According to PBE0@PBE, ordered Rb₀.₅Na₀.₅O₄Br (R3m) (on the lattice of RbNaO8Cl2) has a theoretical band gap Eg of 5.1 eV.
According to PBEsol, FeNiPt₂ (P4/mmm) (-2% uniaxial strain along [001]) has a cell volume per atom of 13 Å³/atom.
According to PBEsol, CaZnO2 (P3m1) has a cell volume per atom of 14 Å³/atom.
According to PBE+U, BiGaMn₂O₅ (P6₃/mmc) has a magnetic moment per atom of 0.0 Bohr magnetons per atom.
At the PBE level, CoZnS2 (Cm) shows a cell volume per atom of 19 Å³/atom.
According to PBE, Mg4H7F (Amm2) has a mh* (harmonic average over directions) of 1.373 m0.
According to MACE-MPA-0 (machine-learned potential), C₂TiV (P4/mmm) has a ΔEf of -0.7 eV per atom.
According to PBE, copper manganese tin selenide (Amm2) has a density of 5.265 g/cm^3 and a mean nearest-neighbour distance of 2.467 Å. In experiments on Cu2MnSnSe4 (tetragonal, I-42m), the density is 5.43 g/cm³ (X-ray density).
At the r²SCAN level, alpha-iron(III) fluoride (remark: not the ground state) shows a cell volume per atom of 12 Å³/atom. Experimentally, FeF3 (R-3c) has a volume of 12.98 Å³/atom (diffraction).
According to PBEsol0, Cd4Mn2S3Se3 (P3m1) has a magnetic moment per atom of 0.8 Bohr magnetons per atom.
At the PET-OMat-S (machine-learned potential) level, NiPt (R-3m) shows a cell volume per atom of 13 Å³/atom.
At the PBEsol level, CrN₂W (R-3m) (remark: not the ground state) shows a theoretical band gap Eg of 0.0 eV.
According to LDA, ordered Cd₀.₂₅Hg₀.₇₅Br₂ (P-42m) (+1% biaxial strain in the (001) plane) has a theoretical band gap Eg of 1.2 eV.
At the PBE level, VMoSe3Te (P3m1) shows a theoretical band gap Eg of 0.0 eV.
At the LDA+U level, Li₂Mn₃NiO₈ (R-3m) (remark: not the ground state) shows a theoretical band gap Eg of 0.5 eV.
According to PBEsol, lead nickel tungstate (Fm-3m) (+2% uniaxial strain along [001], other dimensions held) has a largest on-site spin moment of 1.591 μ_B, a strain energy of 3.060 meV/atom and a uniaxial stress σ (positive in tension) of 4.277 GPa.
At the PBEsol level, C₂Mo₃V (Pc) (-2% biaxial strain in the (001) plane) shows a longest Mo–neighbour distance in the first coordination sphere of 2.107 Å and a lattice strain perpendicular to the (001) planes of 1.747 %.
At the PBEsol level, HfZr2O6 (P-3m1) (at 4 GPa) shows a mh* (harmonic average over directions) of 0.700 m0.
According to PBEsol, MgGeTi2O6 (R3) (+3% biaxial strain in the (11-20) plane) has a cell volume per atom of 11 Å³/atom.
At the PET-MAD-S 1.6 (machine-learned potential) level, N₅Sc₄Y (R-3m) (+0.8% biaxial strain in the (10-10) plane) shows a cell volume per atom of 12 Å³/atom.
According to GW (G0W0 from PBE), Al₂GaSb₃ (P3m1) (+2.4% biaxial strain in the (10-10) plane) has a theoretical min. direct gap of 0.755 eV.
At the r²SCAN level, Nb₂W (P-3m1) (+1% biaxial strain in the (0001) plane) shows a theoretical band gap Eg of 0.0 eV.
At the rev-vdW-DF2 level, alpha-lead(II) oxide (remark: without LO-TO splitting) shows a top zone-centre optical mode of 396 1/cm.
At the PBE level, V2MnCoAs2 (R3m) (-3% biaxial strain in the (11-20) plane) shows a lattice strain perpendicular to the (11-20) planes of 2.549 %.